Formula, Space group, Case, experiment, Method, Remark, Result
AsB2Sb, P-4m2, -, -, PBE, -, elastic constant C33 218.2 GPa; elastic constant C44 116.2 GPa; Poisson's ratio (Hill average) 0.148; Vickers hardness (empirical estimate) 15.12 GPa; longitudinal speed of sound in a polycrystal 6.584 km/s; transverse speed of sound in a polycrystal 4.233 km/s
AsGa4P2Sb, P-42m, -, -, LDA, -, elastic constant C33 120.1 GPa; elastic constant C44 57.32 GPa; Poisson's ratio (Hill average) 0.244; Vickers hardness (empirical estimate) 6.989 GPa; longitudinal speed of sound in a polycrystal 5.219 km/s; transverse speed of sound in a polycrystal 3.035 km/s
InGaS2, R3m, on the lattice of InGaSe2, -, PBE+D3(BJ), -, elastic constant C33 6.76 GPa; elastic constant C44 6.11 GPa
WC-type NbN, P-6m2, -, -, r2SCAN, -, elastic constant C33 808.6 GPa; elastic constant C44 226.7 GPa
TaW2CN2, P-6m2, -, -, PBEsol, -, "elastic constant C33 882.5 GPa; elastic constant C44 228.9 GPa; Drude plasma energy (mean over directions) 4.753 eV; Drude plasma energy (in the basal plane) 4.759 eV; Drude plasma energy (along c) 4.740 eV; resistivity times mean free path, ρλ (mean over directions) 12.10 10⁻¹⁶ Ω m²"
Sc2AlN3, P-3m1, -, -, PW91, -, elastic constant C33 457.2 GPa; elastic constant C44 133.8 GPa; Poisson's ratio (Hill average) 0.213; longitudinal speed of sound in a polycrystal 9.771 km/s; transverse speed of sound in a polycrystal 5.899 km/s; elastic Debye temperature 885.9 K
hexagonal WC, P-6m2, -, "C33 = 972 GPa (single crystal), C44 = 328 GPa (single crystal, ultrasonic pulse-echo), Poisson's ratio = 0.22 (hexagonal), longitudinal speed of sound = 6655 m/s, transverse speed of sound = 4.4 km/s (ceramic, 98.5% dense, sound velocity measurement), Debye temperature = 621 K (calorimetric, per gram-atom of alloy, low-temperature heat capacity)", LDA, -, elastic constant C33 1013 GPa; elastic constant C44 326.8 GPa; Poisson's ratio (Hill average) 0.212; longitudinal speed of sound in a polycrystal 7.195 km/s; transverse speed of sound in a polycrystal 4.349 km/s; elastic Debye temperature 660.0 K
bulk Janus 3R-MoSSe, -, -, -, GFN1-xTB (tight binding), doubtful: it relaxed to a cell whose proportions differ from the given one's by over 8%, elastic constant C33 80.44 GPa; elastic constant C44 11.74 GPa; Poisson's ratio (Hill average) 0.262
α-magnesium antimonide, -, -, "longitudinal speed of sound = 3.79 km/s, transverse speed of sound = 1.984 km/s (polycrystal, resonant ultrasound spectroscopy), Debye temperature = 241 K (single crystal, calorimetric, T^3 term of low-temperature heat capacity)", LAK, -, elastic constant C33 84.04 GPa; elastic constant C44 10.32 GPa; Poisson's ratio (Hill average) 0.343; longitudinal speed of sound in a polycrystal 4.019 km/s; transverse speed of sound in a polycrystal 1.966 km/s; elastic Debye temperature 219.5 K
rhombohedral rubidium germanium iodide, R3m, -, -, LDA, -, elastic constant C33 18.55 GPa; elastic constant C44 8.81 GPa; Poisson's ratio (Hill average) 0.281; longitudinal speed of sound in a polycrystal 2.508 km/s; transverse speed of sound in a polycrystal 1.385 km/s; elastic Debye temperature 135.9 K
Cu2GaInO4, P-3m1, -, -, PBE, -, elastic constant C33 368.8 GPa; elastic constant C44 23.65 GPa; Poisson's ratio (Hill average) 0.355; longitudinal speed of sound in a polycrystal 5.525 km/s; transverse speed of sound in a polycrystal 2.617 km/s; elastic Debye temperature 374.7 K
wurtzite gallium nitride, P63mc, -, "C33 = 398 GPa (wurtzite), C44 = 105 GPa (wurtzite, single crystal, bulk), Poisson's ratio = 0.183 (298 K), Knoop hardness = 10.8 GPa (wurtzite, 300 K), longitudinal speed of sound = 7.799 km/s (single crystal, average of measured single-crystal elastic constants), transverse speed of sound = 4.444 km/s (single crystal, average of measured single-crystal elastic constants)", PBE, -, elastic constant C33 354.1 GPa; elastic constant C44 89.28 GPa; Poisson's ratio (Hill average) 0.246; Vickers hardness (empirical estimate) 15.77 GPa; longitudinal speed of sound in a polycrystal 7.242 km/s; transverse speed of sound in a polycrystal 4.204 km/s
B6Mo2Ti, R-3m, -, -, PBEsol, -, elastic constant C33 409.8 GPa; elastic constant C44 184.2 GPa; Poisson's ratio (Hill average) 0.231; longitudinal speed of sound in a polycrystal 9.174 km/s; transverse speed of sound in a polycrystal 5.428 km/s; elastic Debye temperature 876.1 K
ordered Si0.5Ge0.5, P3m1, -, -, PBEsol, -, elastic constant C33 180.4 GPa; elastic constant C44 46.89 GPa
quartz (silica), P3221, -, "C33 = 107.2 GPa (α-quartz, 298 K, constant electric field), C44 = 58.26 GPa (α-quartz), Poisson's ratio = 0.08 (α-quartz, isotropic average), longitudinal speed of sound = 5.74 km/s (quartz, single crystal, natural), transverse speed of sound = 4.09 km/s (295 K, Voigt-Reuss-Hill average of measured elastic constants), Debye temperature = 560 K (quartz, single crystal, low-temperature limit)", PBE, -, elastic constant C33 99.66 GPa; elastic constant C44 58.09 GPa; Poisson's ratio (Hill average) 0.073; longitudinal speed of sound in a polycrystal 6.113 km/s; transverse speed of sound in a polycrystal 4.149 km/s; elastic Debye temperature 573.0 K
SrSe2, I4/mcm, on the lattice of SrS2, -, WC, -, elastic constant C33 118.5 GPa; elastic constant C44 36.96 GPa; Poisson's ratio (Hill average) 0.318; longitudinal speed of sound in a polycrystal 4.919 km/s; transverse speed of sound in a polycrystal 2.542 km/s; elastic Debye temperature 296.5 K
WZ aluminum arsenide, -, fixed GaAs cell, "unstrained AlAs (F-43m): Poisson's ratio = 0.27, longitudinal speed of sound = 5.7 km/s (approximate, derived from GaAs/AlAs superlattice line frequencies with elastic model, along growth axis, Raman folded acoustic phonons); unstrained AlAs (sphalerite, F-43m): Debye temperature = 417 K", PBE, -, elastic constant C33 138.4 GPa; elastic constant C44 31.72 GPa; Poisson's ratio (Hill average) 0.253; longitudinal speed of sound in a polycrystal 5.716 km/s; transverse speed of sound in a polycrystal 3.288 km/s; elastic Debye temperature 378.4 K
AlAsB2Sb2, P3m1, -, -, PBEsol, -, elastic constant C33 205.9 GPa; elastic constant C44 49.97 GPa; Poisson's ratio (Hill average) 0.221; Vickers hardness (empirical estimate) 9.272 GPa; longitudinal speed of sound in a polycrystal 5.763 km/s; transverse speed of sound in a polycrystal 3.448 km/s
Cl12Cs4GeTi, R-3m, -, -, PBEsol, -, elastic constant C33 21.09 GPa; elastic constant C44 5.51 GPa; Poisson's ratio (Hill average) 0.273; longitudinal speed of sound in a polycrystal 2.409 km/s; transverse speed of sound in a polycrystal 1.345 km/s; elastic Debye temperature 144.3 K
ordered LiCl0.5Br0.5, R-3m, -, -, LDA, -, elastic constant C33 69.04 GPa; elastic constant C44 23.61 GPa; Poisson's ratio (Hill average) 0.231; longitudinal speed of sound in a polycrystal 4.664 km/s; transverse speed of sound in a polycrystal 2.758 km/s; elastic Debye temperature 353.7 K
InGaO3, P63/mmc, -, -, PBE, -, elastic constant C33 252.9 GPa; elastic constant C44 87.47 GPa; Poisson's ratio (Hill average) 0.310; longitudinal speed of sound in a polycrystal 6.410 km/s; transverse speed of sound in a polycrystal 3.361 km/s; elastic Debye temperature 488.7 K
bismuth telluride, R-3m, -, "C33 = 47.7 GPa (280 K, ultrasound), C44 = 27.4 GPa (at room temperature, on a single crystal)", PBE+D3(BJ), -, elastic constant C33 50.48 GPa; elastic constant C44 35.27 GPa; Poisson's ratio (Hill average) 0.245
CGa2S, P3m1, -, -, PBEsol, -, elastic constant C33 167.3 GPa; elastic constant C44 34.25 GPa; Poisson's ratio (Hill average) 0.261; longitudinal speed of sound in a polycrystal 6.016 km/s; transverse speed of sound in a polycrystal 3.420 km/s; elastic Debye temperature 446.8 K
Ga2N3Y, P-3m1, -, -, PBE, -, elastic constant C33 367.0 GPa; elastic constant C44 73.96 GPa; Poisson's ratio (Hill average) 0.318; longitudinal speed of sound in a polycrystal 6.462 km/s; transverse speed of sound in a polycrystal 3.337 km/s; elastic Debye temperature 493.7 K
Ga2AlP3, I-4m2, -, -, PBEsol, -, elastic constant C33 131.8 GPa; elastic constant C44 63.97 GPa; Poisson's ratio (Hill average) 0.254; Vickers hardness (empirical estimate) 7.617 GPa; longitudinal speed of sound in a polycrystal 6.564 km/s; transverse speed of sound in a polycrystal 3.771 km/s
rhombohedral Bi2Se3, R-3m, -, -, PBE+D3(BJ), -, elastic constant C33 45.70 GPa; elastic constant C44 28.66 GPa; Poisson's ratio (Hill average) 0.243
LiBeAs, P4/nmm, -, -, PBE, -, elastic constant C33 94.93 GPa; elastic constant C44 35.19 GPa; Poisson's ratio (Hill average) 0.241; longitudinal speed of sound in a polycrystal 5.372 km/s; transverse speed of sound in a polycrystal 3.137 km/s; elastic Debye temperature 424.7 K
MoN3W2, P-6m2, -, -, r2SCAN, -, elastic constant C33 666.4 GPa; elastic constant C44 91.46 GPa
B2NP, P-6m2, -, -, rev-vdW-DF2, -, elastic constant C33 34.51 GPa; elastic constant C44 10.58 GPa
ordered AlP0.5As0.5, P-4m2, -, -, PBE, -, elastic constant C33 114.9 GPa; elastic constant C44 56.77 GPa; Poisson's ratio (Hill average) 0.249; Vickers hardness (empirical estimate) 6.724 GPa; longitudinal speed of sound in a polycrystal 6.678 km/s; transverse speed of sound in a polycrystal 3.861 km/s
ordered Sn0.5Ge0.25Si0.25, P-4m2, -, -, r2SCAN+rVV10, -, elastic constant C33 99.42 GPa; elastic constant C44 48.93 GPa; Poisson's ratio (Hill average) 0.240; Vickers hardness (empirical estimate) 5.912 GPa; longitudinal speed of sound in a polycrystal 4.763 km/s; transverse speed of sound in a polycrystal 2.784 km/s
SnSi5, P3m1, on the lattice of GeSi5, -, PBEsol, -, elastic constant C33 199.1 GPa; elastic constant C44 42.52 GPa; Poisson's ratio (Hill average) 0.331; longitudinal speed of sound in a polycrystal 6.867 km/s; transverse speed of sound in a polycrystal 3.450 km/s; elastic Debye temperature 421.3 K